First-principles data

[HSE] CaAl2P2 (R-3m), in the unit cell of CaAl2As2: calculated smallest direct gap = 1.765 eV
[PET-OMat-S (machine-learned potential)] MnIrCoGe (F-43m), at 12 GPa (remark: without LO-TO splitting): top optical phonon = 264 cm-1
[GGA-PBEsol] Ag4In (C2/m): lowest optical phonon at the zone centre (negative if imaginary) = 87.80 cm⁻¹, electron-phonon coupling constant λ = 0.261, electrons' mean free path at 300 K = 21.59 nm
[HSE] MgHfZnGa (Pmmm), +1.5% (010) biaxial strain: calculated band gap = 0.00 eV
[DFT-LDA] PtCuSb2 (P-3m1): energy of formation = -0.25 eV/atom
[optB86b-vdW] Ba2Au2SnSbGe4 (Amm2): calculated band gap = 0.00 eV
[r²SCAN] CaB2HfO6 (R-3c): static permittivity = 10.4
[PET-MAD-S 1.6 (machine-learned potential)] V2Ru3Zn (P4/mmm): volume = 13.5 Å³/atom
[HSE] CsScHgBr6 (P312), external pressure of 1 GPa: calculated band gap = 3.18 eV
[optB86b-vdW] WRe3S6Te2 (P3m1): density of states within about 0.4 eV of the Fermi level = 0.595 states/eV per atom, spin polarisation near the Fermi level = 5.84 %, largest spin moment on one atom = 0.293 μB
[HSE] Zr4Hf4SiGe3 (I4mm), in the unit cell of Zr4Ti4SiGe3: density of states within about 0.4 eV of the Fermi level = 0.491 states/eV per atom
[DFT-LDA] Ta3Rh (Pm-3n): volume = 16.2 Å³/atom
[PET-OMat-S (machine-learned potential)] TaCuZn2 (P4mm): energy of formation = -0.02 eV/atom
[GGA-PBEsol] Ti5TaSb2 (P-4m2): calculated band gap = 0.00 eV
[MACE-MPA-0 (machine-learned potential)] Ti2CuAl3 (R-3m), under biaxial strain of +2.25% in the (11-20) plane, other dimensions fixed (remark: without LO-TO splitting): top optical phonon = 414 cm-1
[r²SCAN] SrPbTeO6 (P312), shear strain of +1.5% between the [0001] and [11-20] directions: mean distance to the nearest neighbour = 2.032 Å, shortest distance from Sr to its first shell of neighbours = 2.538 Å, longest distance from Sr to its first shell of neighbours = 2.581 Å
[r2SCAN+SOC] NbMo4Pt2Al (P-4m2), in the unit cell of NbMo4Pt2Cu: density of states within about 0.2 eV of the Fermi level = 0.767 states/eV per atom
[HSE] CuAlSn2O6 (R3) (remark: doubtful): calculated smallest direct gap = 1.116 eV
[GGA-PBEsol] SrMoO4 (I41/amd) (remark: without LO-TO splitting): top optical phonon = 921 cm-1; vs measured: SrMoO4 (I41/a): highest zone-centre phonon = 888 cm⁻¹ (spontaneous Raman)
[HSE] In3Pt2 (C2/m): calculated band gap = 0.00 eV
[DFT-LDA] NbV2S6 (R-3): net moment = 0.11 μB/atom
[PET-OMat-S (machine-learned potential)] D022 WNi3: lowest optical phonon at the zone centre (negative if imaginary) = 166.9 cm⁻¹
[GFN1-xTB (tight binding)] Ga7P4As3 (R3m): volume = 23.1 Å³/atom
[HSE03] Sc2TiCu3 (Cmmm): net moment = 0.33 μB/atom